DFT results

## ZrAsBr, ultrathin sheet, bilayer, parallel stacking, As over As
PBE+D3(BJ) results
lattice parameter a: 3.775 angstrom
mean NN distance: 2.690 angstrom
vertical height h between the lowest and highest atoms: 9.531 angstrom
center-to-center interlayer distance: 6.244 angstrom

## TiMoN₂ (P6̄m2)
PBEsol results
lattice parameter a: 2.841 angstrom
lattice parameter c: 5.528 angstrom
mass per unit volume: 7.386 g/cm3
mean NN distance: 2.137 angstrom
average distance d_avg from Ti to the 6 nearest atoms: 2.161 angstrom

## BaSrHf₂O₆ (Fm3̄m)
r2SCAN results
lattice parameter a: 8.271 angstrom
mass per unit volume: 7.958 g/cm3
mean NN distance: 2.239 angstrom
average distance d_avg from Hf to the 6 nearest atoms: 2.068 angstrom

## Li₂HfTa (Pmm2)
PBEsol results
lattice parameter a: 2.813 angstrom
unit-cell edge length b: 5.332 angstrom
lattice parameter c: 4.901 angstrom
mass per unit volume: 8.431 g/cm3
mean NN distance: 2.779 angstrom
average distance d_avg from Ta to the 12 nearest atoms: 2.965 angstrom

## CdCl₂, ultrathin sheet, bilayer, parallel stacking, Cl above subsurface Cl
PBE+D3(BJ) results
lattice parameter a: 3.837 angstrom
mean NN distance: 2.649 angstrom
vertical height h between the lowest and highest atoms: 8.796 angstrom
center-to-center interlayer distance: 5.885 angstrom

## SrTl2 (P63/mmc)
PBEsol results
lattice parameter a: 5.102 angstrom
lattice parameter c: 8.116 angstrom
mass per unit volume: 9.011 g/cm3
mean NN distance: 3.154 angstrom
average distance d_avg from Sr to the 14 nearest atoms: 3.658 angstrom
lab value: a = 5.074, c = 8.217 Å (powder, diffraction)

## ThZn₂ (P6/mmm)
r2SCAN results
lattice parameter a: 4.513 angstrom
lattice parameter c: 3.650 angstrom
mass per unit volume: 9.356 g/cm3
mean NN distance: 2.798 angstrom
average distance d_avg from Th to the 14 nearest atoms: 3.248 angstrom
lab value: a = 4.497, c = 3.718 Å (diffraction)

## Cd₂AsBr, ultrathin sheet, bilayer, one layer rotated by 180°, Cd directly above Cd
PBE+D3(BJ) results
lattice parameter a: 4.455 angstrom
mean NN distance: 2.644 angstrom
vertical height h between the lowest and highest atoms: 11.37 angstrom
center-to-center interlayer distance: 7.506 angstrom